| crystal | symmetry | system | measured | method | volume [Å^3/atom] |
|---|---|---|---|---|---|
| zinc tin oxide Zn15SnO16 | No. 8 | non-spin-polarized | - | B3LYP | 12.7 |
| β-Ga2Se3 | Cc | - | volume = 24.56 Å³/atom (diffraction) | r2SCANh | 25.1 |
| YCu2Zn9 intermetallic | No. 141 | - | - | DFT-r2SCAN | 14.7 |
| Ta3O6N | No. 12 | - | - | r2SCAN+rVV10 | 13.8 |
| Sc3O4Br | Pmmn | - | - | DFT-r2SCAN | 15.4 |
| TiTa24W7 | Fmmm | - | - | DFT-r2SCAN | 17.5 |
| Ag3SbS4 | No. 31 | - | - | HSEsol | 23.5 |
| zirconium niobium germanide Zr2NbGe2 | No. 127 | - | - | r2SCAN+rVV10 | 18.4 |
| gallium oxide GaO | No. 44 | - | - | DFT-r2SCAN | 15.3 |
| magnesium gallium nitride Mg3GaN | No. 221 | - | - | DFT-HSE06 | 15.6 |
| Mg5ZnO6 | C2/m | - | - | DFT-HSE06 | 9.3 |
| RbMn4S8 | R-3m | - | - | DFT-r2SCAN | 25.3 |
| ordered Cd0.125Zn1.875TaN3 | No. 1 | - | - | r2SCANh | 12.7 |
| AlGeO3 | No. 162 | - | - | r2SCAN+rVV10 | 11.6 |
| BiScTe3 | R3m | - | - | DFT-r2SCAN | 33.4 |
| BaGeSi | No. 198 | - | - | DFT-r2SCAN | 26.7 |
| HfTaC2 | P4/mmm | - | - | DFT-r2SCAN | 11.7 |
| Cd3Mo(H2PO3)8·4H2O | P1 | - | - | r2SCAN+rVV10 | 10.2 |
| KLi2BO3 | No. 62 | - | volume = 11.82 Å³/atom (diffraction) | DFT-r2SCAN | 11.6 |
| Co5Al3 | Cmmm | - | - | DFT-PBEsol | 11.1 |
| BiAuO2 | P21/m | - | - | DFT-r2SCAN | 17.5 |
| ScCuIn2 intermetallic | No. 139 | - | - | r2SCAN+rVV10 | 19.1 |
| NaCuAu intermetallic | No. 129 | - | - | r2SCAN+rVV10 | 18.7 |
| AgCd2InSe4 | I-42m | - | - | DFT-HSE06 | 28.6 |
| scandium magnesium nitride Sc2MgN | No. 194 | non-spin-polarized | - | DFT-r2SCAN | 17.9 |
| BaAl2Si2O8 | No. 147 | - | BaAl2Si2O8 (P21/c): volume = 14.31 Å³/atom (diffraction) | r2SCAN+rVV10 | 14.5 |
| Al4B6O15 | R3 | - | - | DFT-r2SCAN | 9.8 |
| Heusler ScNi2Sn | Fm-3m | - | volume = 15.10 Å³/atom (diffraction) | r2SCAN+rVV10 | 14.8 |
| chalcopyrite TlCuTe2 | - | - | - | DFT-HSE06 | 31.4 |
| MgCdZn2Te4 | I-4 | - | - | DFT-r2SCAN | 31.5 |
| chromium fluoride CrF3 | No. 167 | - | - | r2SCAN+rVV10 | 11.3 |
| cesium erbium silver telluride CsEr2Ag3Te5 | No. 63 | - | volume = 30.75 Å³/atom (293 K, diffraction) | r2SCAN+rVV10 | 30.5 |